Calculated properties

With r2SCAN, we obtain for hafnium on the niobium site (Hf_Nb) in Zr3NbC4 (R-3m, No. 166) (substituted fraction x = 1/4) a density of states within about 0.4 eV of the Fermi level of 0.198 states/eV per atom.

Calculations on In2Al3P5 (Imm2, No. 44) with PBEsol yield a volume of 22.3 Å³/atom.

Calculations on iron on the cobalt site (Fe_Co) (site 1 of 4) in Ba3SrCo4O12 (Pm, No. 6) (dopant: Fe, 12.5%) with LDA yield a density of states within about 0.4 eV of the Fermi level of 0.432 states/eV per atom, a spin polarisation near the Fermi level of -60.22 %, a net spin moment of the cell of 8.818 μB and a largest spin moment on one atom of 1.859 μB.

Calculations on a CsNaCl2(11-20) slab (R-3m, No. 166) (t_film = 11.1 Å) with PBEsol+D3(BJ) (remark: doubtful: it includes the strain energy of another functional's geometry) yield a surface energy of 0.33 J/m2.

Calculations on GeSiN2O (P21, No. 4) with PBE+D3(BJ) (remark: doubtful: it includes the strain energy of another functional's geometry) yield a formation energy of -1.11 eV/atom.

Calculations on iron on the osmium site (Fe_Os) in A15 Mo3Os (substituted fraction x = 1/8) with r2SCAN+rVV10 (remark: doubtful: it includes the strain energy of another functional's geometry) yield a substitution energy of 0.42 eV.

Calculations on S substituting for N in w-BN (P63mc) (1 in 36) with PBE+D3(BJ) (remark: doubtful: the moment doesn't fit the electron count, so bands are partly filled on this k-mesh) yield a net spin moment of the cell of 0.771 μB and a largest spin moment on one atom of 0.127 μB.

With HSE06@PBE, we obtain for a LiBSe2(11-20) slab (P3m1, No. 156) (t_film = 3.5 Å) an electron affinity of 2.90 eV.

Calculations on a neutral Mg vacancy (site 2 of 2) in CdMg2ZnO4 (Pm) (32-atom cell) with r2SCAN yield a mean outward shift of the defect site's first shell of neighbours of 0.194 Å and a largest shift of a host atom of 0.463 Å.

Calculations on a (10-10)-oriented surface of ZnO (zinc monoxide) (t_film = 8.4 Å) with PBEsol yield an ionization potential of 5.85 eV. In the lab, it shows an ionisation energy of 8 eV ((10-10) face).

Calculations on a neutral vacant aluminum site (Va_Al) (site 2 of 5) in GaAl5P3As3 (P3m1, No. 156) (48-atom cell, chemical potentials of the pure elements) with r2SCAN yield a formation energy of 5.11 eV.

With r2SCAN, we obtain for a neutral vacant nitrogen site (Va_N) (site 2 of 4) in Sc3Al2GaN6 (R3, No. 146) (24-atom cell, chemical potentials of the pure elements) a formation energy of 4.61 eV.

With PBE, we obtain for a ScInN2(100) slab (C2/m, No. 12) (t_film = 14.5 Å) (remark: doubtful: it includes the strain energy of another functional's geometry) a surface energy of 1.91 J/m2.

Calculations on a beta-trisilicon tetranitride(0001) slab (t_film = 5.8 Å) with PBE yield a calculated band gap of 2.28 eV. When bulk Si3N4 (amorphous) is measured, the band gap is 5.0 eV (stoichiometric).

With PBE+D3(BJ), we obtain for TaNbW2Se8 (Pmm2) a lattice constant a of 3.350 Å, a lattice constant b of 12.68 Å and a lattice constant c of 5.809 Å.

With PBEsol, we obtain for a neutral germanium antisite on the silicon site (Ge_Si) (site 2 of 5) in Sn4Ge3Si5 (Cm, No. 8) (36-atom cell, chemical potentials of the pure elements) a formation energy of -0.15 eV.

With MACE-MPA-0 (machine-learned potential), we obtain for RuRhCo2 (P4/mmm) a shear modulus (Hill average) of 124.1 GPa, a Young's modulus (Hill average) of 316.0 GPa, an elastic constant C11 of 416.1 GPa, an elastic constant C12 of 110.5 GPa, an elastic constant C13 of 178.8 GPa and an elastic constant C33 of 319.7 GPa.

With PET-OMAD-S (machine-learned potential), we obtain for a Pt2Si3(0001) slab (P63/mmc, No. 194) (t_film = 18.0 Å) a surface energy of 1.30 J/m2.

With r2SCAN, we obtain for IrSe2 (iridium(IV) selenide) (C2/m, No. 12) a density of 9.911 g/cm³, a mean distance to the nearest neighbour of 2.467 Å, a lattice constant a of 18.64 Å, a lattice constant b of 3.759 Å, a lattice constant c of 5.024 Å and a β of the conventional cell of 90.03 °.

With BLYP, we obtain for a (0001)-oriented film of GaAlO3 (~9 Å thick, outermost Ga replaced by Y) a calculated band gap of 1.03 eV.

With PBEsol, we obtain for zircon-type scandium(III) phosphate (I41/amd, No. 141) a formation energy of -2.96 eV/atom.

With PET-MAD-S 1.6 (machine-learned potential), we obtain for a neutral Ag-on-Sn antisite in Ag2NiSn (P4/nmm) (32-atom cell, from the pure elements) a formation energy of 0.54 eV.

With rev-vdW-DF2, we obtain for the (11-20) surface of MoP (P-6m2) (6.4 Å film) a density of states within about 0.2 eV of the Fermi level of 0.755 states/eV per atom.

Calculations on a TaSiC2(11-20) slab (R3m, No. 160) (t_film = 6.4 Å) with PBE yield a surface energy of 1.80 J/m2.

Calculations on an YInTeSe(11-20) slab (R3m, No. 160) (t_film = 4.2 Å) with AM05 (remark: doubtful: it includes the strain energy of another functional's geometry) yield a surface energy of 0.41 J/m2.

With r2SCAN, we obtain for the (11-20) surface of 1H-CaAlSi (P-6m2) (8.4 Å film) (remark: doubtful: it includes the strain energy of another functional's geometry) a surface energy of 1.10 J/m2.

With PET-OMAD-S (machine-learned potential), we obtain for B2NP (R3m, No. 160) a formation energy of -0.38 eV/atom.

With SevenNet-0 (machine-learned potential), we obtain for a beta-TaNO(001) slab (t_film = 7.7 Å) a surface energy of 1.43 J/m2.

Calculations on an In2AlNP2(11-20) slab (P3m1, No. 156) (t_film = 7.7 Å) with HSE06 yield an electron affinity of 4.14 eV.

Calculations on a CuAl2-type iron hemiboride(101) slab (t_film = 8.0 Å) with PBE yield a density of states within about 0.2 eV of the Fermi level of 0.784 states/eV per atom, a spin polarisation near the Fermi level of -27.69 % and a largest spin moment on one atom of 2.466 μB.

Calculations on a two-dimensional structure of 2H-niobium(IV) selenide (P63/mmc, No. 194) (1-layer) with PET-OMat-S (machine-learned potential) (remark: doubtful: it includes the strain energy of another functional's geometry) yield a formation energy of -0.84 eV/atom.

With LDA+SOC, we obtain for SnGe2 (P3m1) a density of states within about 0.4 eV of the Fermi level of 0.093 states/eV per atom.